Computed values

crystal; space group; system; functional; remark; result; lab value
Cd3Hg2S4Se; R3m; -; HSE; without LO-TO splitting; ω_max(Γ) 292 1/cm; -
KLiSe; P4/nmm; at 4.5 GPa; PET-OMat-S+D3(BJ) (machine-learned potential); -; "average lattice thermal conductivity at 300 K 8.178 W m-1 K-1; phonon thermal conductivity κph in the plane normal to c at 300 K 9.882 W m-1 K-1; phonon thermal conductivity along the c-axis at 300 K 4.770 W m-1 K-1; κl,avg (300 K, no isotope scattering) 8.967 W m-1 K-1"; -
Li3TaS3Te; R3m; -; GGA-PBEsol; -; enthalpy of formation -1.03 eV per atom; -
monoclinic Cu2GeS3; Cc; +1.5% biaxial strain in the (010) plane; PET-OMat-S (machine-learned potential); -; "strain-induced change in total energy 3.481 meV atom⁻¹; mean in-plane stress (negative in compression) 1.959 GPa"; -
Ga2AlAs3; C2221; -; MGGAC; -; calculated band gap Eg 2.21 eV; -
TiHf2Nb3C3; R3; on the lattice of TiTa2Nb3C3; HSE; -; calculated band gap Eg 0.00 eV; -
CuSeO3; P-1; at 6 GPa; HSE06+D3(BJ); not the ground state; mean atomic volume 11.6 A^3/atom; CuSeO3 (P21/c) at ambient pressure: volume = 13.36 Å³/atom (diffraction)
In2Al2P3As; R3m; +1.5% biaxial strain in the (0001) plane; GGA-PBEsol; -; mean atomic volume 23.9 A^3/atom; -
ordered In0.4Al0.6As; R3m; -; PET-OMat-S (machine-learned potential); -; mean atomic volume 25.8 A^3/atom; -
CsKLi2ZrSe4; P2; -; HSE; -; enthalpy of formation -1.45 eV per atom; -
AuCuIn2O4; P-6m2; -; GGA-PBEsol; -; K0 136 GPa; -
BaAl2Si2; I4/mmm; -; TM; -; mean atomic volume 21.2 A^3/atom; BaAl2Si2 (Pnma): volume = 23.17 Å³/atom (90 K, diffraction)
Re2MoS5Te; P3m1; -; rVV10; -; mean atomic volume 19.5 A^3/atom; -
Cd3As2O8; P-1; -; GGA-PBEsol; -; "hole conductivity effective mass (directional harmonic mean) 1.561 m_0; Voigt–Reuss–Hill shear modulus 18.22 GPa; polycrystalline Young's modulus (Hill) 49.48 GPa; Voigt-Reuss-Hill Poisson ratio ν_VRH 0.358; longitudinal wave speed cL in a polycrystal 3.876 km/s"; -
MnFeSi8; Cmmm; -; HSE; -; "DOS near EF (about ±0.4 eV) 0.196 states/eV per atom; DOS spin polarization near EF -1.12 %; maximum local spin moment 2.105 μB"; -
Mg2Y6Ga3Si; I4mm; -2.4% biaxial strain in the (001) plane, other dimensions held; r²SCAN; -; "mean nearest-neighbour distance 3.049 Å; d_min(Y–first shell) 3.002 Å; longest Y–neighbour distance in the first coordination sphere 3.546 Å"; -